DFT results

zinc blende beryllium selenide was studied in WC, where its theoretical band gap equals 3.68 eV. In the lab, BeSe (F-43m) shows a band gap of 4.2 eV.

hexagonal close-packed zinc was studied in DFT-LDA, where its theoretical band gap equals 0.00 eV. In the lab, Zn (P63/mmc) shows a band gap of 0 eV (a metal, no gap).

GaBPSb (space group P3m1, no. 156) (uniaxial strain ε = -4.5% along [0001]) was studied in HSE06@PBE, where its theoretical band gap equals 1.02 eV.

Within HSE06@PBE, ferroelectric sodium nitrite ((010) biaxial strain, ε = +0.5%) is found to have a theoretical band gap of 4.34 eV. When unstrained NaNO2 (Imm2) is measured, the optical gap is 3.22 eV (77 K, optical absorption onset).

Within DFT (PBE), AlCuPt2 (space group P3m1, no. 156) (keeping the Ag2CuAl lattice) is found to have a theoretical band gap of 0.00 eV.

Within HSE06 hybrid DFT, K2Te (potassium telluride) (space group Fm-3m, no. 225) ((001) biaxial strain, ε = -1%) is found to have a theoretical band gap of 2.92 eV.

wurtzite boron nitride ((10-10) biaxial strain, ε = +2%) was studied in HSE06@PBE, where its theoretical band gap equals 6.52 eV. In experiments on unstrained BN (hexagonal, P63/mmc), the band gap is 6.4 eV (approximate).

Within DFT (PBE), WRuN (space group P4/nmm, no. 129) is found to have a theoretical band gap of 0.00 eV.

NbTiMo (space group I4mm) was studied in r2SCAN meta-GGA, where its theoretical band gap equals 0.00 eV.

Within HSEsol, TiSiC2 (space group R3m, no. 160) ((0001) biaxial strain, ε = +1.5%) is found to have a theoretical band gap of 2.08 eV.

HgBe2S3 (space group P3m1) was studied in GLLB-SC, where its theoretical band gap equals 2.24 eV.

Within vdW-DF, rock salt magnesia ((110) biaxial strain, ε = +1%) is found to have a theoretical band gap of 4.20 eV. Experimentally, unstrained MgO (rock-salt, Fm-3m) has a band gap of 7.8 eV (approximate).

Within HSE06@PBE, hexagonal lanthana (space group P-3m1, no. 164) ((0001) plane strained biaxially by +2.4%, remaining dimensions unchanged) is found to have a theoretical band gap of 5.56 eV. In experiments on unstrained La2O3 (P-3m1), the band gap is 5.5 eV.

Within PBE0, rock salt lithium fluoride (P = 10 GPa) is found to have a theoretical band gap of 13.43 eV. When LiF (Fm-3m) at ambient pressure is measured, the band gap is 13.6 eV (direct).

AlBaSiH (space group P3m1, no. 156) was studied in rev-vdW-DF2, where its theoretical band gap equals 0.73 eV.

Ti2RuC2N (space group P-3m1, no. 164) (keeping the HfTi2C2N lattice) was studied in DFT (PBE), where its theoretical band gap equals 0.00 eV.

Within WC, half-Heusler PtScSb is found to have a theoretical band gap of 0.66 eV.

Within DFT (PBEsol), CsCl-type LiAg (space group Pm-3m) (-1% biaxial strain in the (110) plane) is found to have a theoretical band gap of 0.00 eV.

Al3GaN4 (space group P3m1, no. 156) was studied in HSE06@PBE, where its theoretical band gap equals 4.72 eV. When Al0.75Ga0.25N (alloy, wurtzite, P63mc) is measured, the band gap is 5.25 eV (film, 300 K, deep-UV photoluminescence).

Within DFT (PBEsol), PdS (palladium(II) sulfide) (space group P63/mmc, no. 194) (keeping the NiS lattice) is found to have a theoretical band gap of 0.00 eV. Experiment gives unstrained PdS (P42/m) a band gap of 1.6 eV.

Within HSE06@PBE, ZnMg2O3 (space group I4/mmm, no. 139) ((001) biaxial strain, ε = +2.25%) is found to have a theoretical band gap of 4.26 eV.

Within r2SCAN meta-GGA, α-quartz beryllium fluoride is found to have a theoretical band gap of 9.44 eV.

Rb2Te (space group Fm-3m) (on the lattice of Rb2Se) was studied in DFT (PBE), where its theoretical band gap equals 2.17 eV. As measured, unstrained Rb2Te (phase not stated) has a band gap of 3.3 eV.

zinc blende aluminium phosphide was studied in HSE06 hybrid DFT, where its theoretical band gap equals 2.29 eV. As measured, it has a band gap of 2.45 eV (300 K, indirect absorption edge).

Within AM05, SnCu3 (space group Pm-3m, no. 221) is found to have a theoretical band gap of 0.00 eV. When SnCu3 (Cmcm) is measured, the band gap is 0 eV (metallic, no gap).

ZnSiN2 (space group R3m) (+1.5% biaxial strain in the (0001) plane) was studied in HSE06@PBE, where its theoretical band gap equals 2.03 eV.

half-Heusler TiNiGe (space group F-43m) was studied in GW (G₀W₀@PBE), where its theoretical band gap equals 0.97 eV.

Within MS2, ScInN2 (space group P-4m2, no. 115) (keeping the InGaN2 lattice) is found to have a theoretical band gap of 1.55 eV.

AlIn3N4 (space group R-3m, no. 166) was studied in r2SCAN meta-GGA, where its theoretical band gap equals 1.28 eV.

W2Nb (space group I4/mmm) was studied in DFT (PBEsol), where its theoretical band gap equals 0.00 eV.

Within DFT (PBEsol), Nb2VN3 (space group P-6m2) is found to have a theoretical band gap of 0.00 eV.

Within PBE0@PBE, GeSi7 (space group P-4m2, no. 115) is found to have a theoretical band gap of 1.66 eV.